Compound, Symmetry, System, Functional, K0 [GPa], measured
rock-salt TlBr, Fm-3m, -, PBE, 16, "TlBr (Pm-3m): bulk modulus = 22.5 GPa (single crystal, 293 K, from single-crystal elastic constants)"
AgPtNb3W3, Pmmm, -, PBEsol, 242, -
NbTaY6O14, C2/m, -, SevenNet-l3i5+D3(BJ) (machine-learned potential), 166, -
IrCo6, P-3m1, -, PET-OMat-S (machine-learned potential), 182, -
titanium mononitride, Fm-3m, at the lattice parameters of HfN, PBE, 103, "unstrained TiN (rock-salt, Fm-3m): bulk modulus = 318 GPa"
fcc copper, -, -, LDA, 186, bulk modulus = 140 GPa (fcc)
Sn3STe2, P-3m1, -, PET-OMAD-S (machine-learned potential), 49, -
Ru2Pt2GeSi3, Pm, -, PET-OMat-S (machine-learned potential), 184, -
W2HfN3, I4/mmm, -, MACE-MPA-0 (machine-learned potential), 333, -
half-Heusler BiNiLu, -, -, PBE, 81, -
Pt2Au2CdGe, P-6m2, -, MACE-MPA-0 (machine-learned potential), 135, -
β-gallium(II) selenide, -, -, PBE+D3(BJ), 32, "GaSe (P-6m2): bulk modulus = 34 GPa (give or take 2, by compression)"
AlNbHfC, P3m1, -, SevenNet-l3i5 (machine-learned potential), 149, -
L12 NiAu3, Pm-3m, -, EAM (force field), 164, -
Zr2Nb2WRe, C2/m, -, PBEsol, 195, -
rubidium germanium tribromide, Pm-3m, at the lattice parameters of RbSnBr3, PBE, 10, -
bcc vanadium metal, -, -, MACE-MPA-0 (machine-learned potential), 185, bulk modulus = 156 GPa (bcc)
1T-hafnium disulphide, -, -, PBE+D3(BJ), 40, bulk modulus = 31.9 GPa
lithium aluminum disulfide, R3m, -, PET-OMat-S (machine-learned potential), 38, -
Au2MgP, Cmcm, -, PBEsol, 77, -
CdHgTe2, P3m1, -, PW91, 39, -
Nb3HfO8, Immm, -, MACE-MPA-0 (machine-learned potential), 224, -
Al2InSb3, I-4m2, -, LDA, 54, -
Al3BiO6, R3, -, LDA, 191, -
ZnSiSb2, R3m, -, PBE, 46, -
C15 Pt2Ca, Fd-3m, -, PET-OMat-S (machine-learned potential), 126, -
3C-carborundum, F-43m, -, GFN1-xTB (tight binding), 205, "bulk modulus = 210 GPa (cubic, polycrystal, 293 K)"
BiYBa2O6, Fm-3m, at the lattice parameters of Ba2YNbO6, PET-OMAD-S (machine-learned potential), 152, -
ZrP2S6, Fdd2, -, PET-MAD-S 1.6 (machine-learned potential), 11, -
Ni6PtPd, P4/mmm, -, PET-OMat-S (machine-learned potential), 197, -
ScInN2, P3m1, -, PET-OMAD-S (machine-learned potential), 139, -
molybdenum, Im-3m, -, optB86b-vdW, 274, "bulk modulus = 267 GPa (isothermal, pressure derivative fixed from ultrasonics, diamond anvil cell XRD)"